According to GLLB-SC, an atomically thin sheet of AlCuTe2 has a calculated band gap of 2.27 eV.
According to PBE+D3, AlBNSb in P-6m2 (remark: doubtful: the gap is so narrow that the bands may be crossed or inverted) has a calculated band gap of 0.11 eV.
According to AM05, Pt10AuAlP2 in Pmmm (+1.5% biaxial strain in the (001) plane) has a calculated band gap of 0.00 eV.
At the DFT-PBEsol level, AgF3Zn in Pnma (in the NaZnF3 lattice) shows a calculated band gap of 1.22 eV.
According to DFT-HSE06, Y2CdSe4 in P3m1 (at 1.5 GPa) has a calculated band gap of 1.09 eV.
When O6PbSb2 (P-31m) is measured, the optical gap is 3.54 eV (taking the edge as indirect, at an unstated temperature, by diffuse reflectance, on a powder). According to r²SCAN0, rosiaite-type O6PbSb2 ((11-20) biaxial strain, ε = +1%) (remark: doubtful: the step to a band edge, which was taken from another method's bands, may not hold here) has a calculated band gap of 4.27 eV.
According to HSE06@PBE, CdMgBr2I2 in Pmm2 (+2.4% shear strain between [010] and [001]) has a calculated band gap of 3.19 eV.
At the DFT-r2SCAN level, Mo2W in C2/m shows a calculated band gap of 0.00 eV.
At the HSE06@PBE level, O4SiSn in Pmn21 shows a calculated band gap of 3.97 eV.
At the DFT-PBE level, LuO8Ta2Y in C2 (ε_biax = +2.4% in the (001) plane, all other strains zero) shows a calculated band gap of 4.10 eV.
According to rev-vdW-DF2, Ge2BiGaS5 in P3m1 (remark: doubtful: it relaxed to a cell whose proportions differ from the given one's by over 8%) has a calculated band gap of 0.00 eV.
According to DFT-PBE, an atomically thin sheet of NbS2 (in-plane strain: +6%, biaxial) has a calculated band gap of 0.00 eV.
According to WC, Ag2Cu4GaSn in Amm2 has a calculated band gap of 0.00 eV.
At the DFT-PBEsol level, BiLi2NbO6 in R-3 (ε_[0001] = +1.5%, uniaxial) shows a calculated band gap of 1.39 eV.
In experiments on BaS (rock salt, Fm-3m), the band gap is 3.8 eV. At the HSE03 level, BaS in P63/mmc (initially wurtzite) shows a calculated band gap of 3.24 eV.
In experiments on unstrained N4Si3 (P31c), the optical gap is 5.6 eV (powder, diffuse reflectance edge). At the HSE06@PBE level, alpha-N4Si3 (ε_biax = +1% in the (0001) plane, all other strains zero) shows a calculated band gap of 5.94 eV.
At the DFT-r2SCAN level, MoS4Zr in P2/m shows a calculated band gap of 0.00 eV.
According to DFT-PBEsol, Co2FeSi in Fm-3m ((001) biaxial strain, ε = +1%) has a calculated band gap of 0.00 eV.
When CrVO4 (Cmcm) is measured, the optical gap is 2.62 eV (from a Tauc plot for direct transitions, at room temperature, by optical absorption, on a pressed polycrystalline pellet). At the rSCAN level, CrVO4 in Imma shows a calculated band gap of 1.21 eV.
According to vdW-DF-C09, Pb2ZrTiO6 in Amm2 (+2% uniaxial strain along [100], other dimensions held) has a calculated band gap of 2.18 eV.
In the lab, BP (F-43m) shows a band gap of 2.0 eV (298 K). At the DFT-r2SCAN level, cubic BP shows a calculated band gap of 1.41 eV.
When unstrained SiO2 (phase not stated) is measured, the band gap is 9.0 eV (indirect). According to TPSS, SiO2 in P6222 (+1% uniaxial strain along [0001]) has a calculated band gap of 6.19 eV.
According to HSEsol, AlGa3N6Sc2 in Cm (external pressure of 3 GPa) has a calculated band gap of 2.96 eV.
In the lab, InGaO3 (C2/m) shows a band gap of 3.3 eV (β-Ga2O3 type, approximate). At the HSE06@PBE level, monoclinic InGaO3 in C2/m shows a calculated band gap of 3.06 eV.
According to DFT-PBEsol, SeTeV in P-6m2 ((0001) biaxial strain, ε = -3.6%) has a calculated band gap of 0.00 eV.
At the HSEsol level, MoSe8W3 in Pmm2 ((010) biaxial strain, ε = -1.5%) shows a calculated band gap of 1.32 eV.
According to vdW-DF-cx, Ga4TeSe3 in P3m1 (+2.4% uniaxial strain along [11-20], other dimensions held) has a calculated band gap of 0.29 eV.
At the HSE06@PBE level, M'-type LuO4Ta (ε_[010] = +1%, uniaxial) shows a calculated band gap of 6.04 eV.
At the LAK level, Na3O3Sb in I-43m (external pressure of 3 GPa) shows a calculated band gap of 3.42 eV.
According to DFT-PBE, Hf3O9PbSr2 in P4/mmm (strained +2.4% in shear between [100] and [001]) has a calculated band gap of 3.05 eV.
In the lab, Cu (Fm-3m) at ambient pressure shows a band gap of 0 eV (a metal, no gap). According to PBE+D3(BJ), fcc Cu (external pressure of 10 GPa) has a calculated band gap of 0.00 eV.
As measured, unstrained Ga0.5In0.5Sb (alloy, F-43m) has a band gap of 0.34 eV. According to DFT-HSE06, InGaSb2 in P3m1 (-2% uniaxial strain along [11-20]) (remark: doubtful: the step to a band edge, which was taken from another method's bands, may not hold here) has a calculated band gap of 0.00 eV.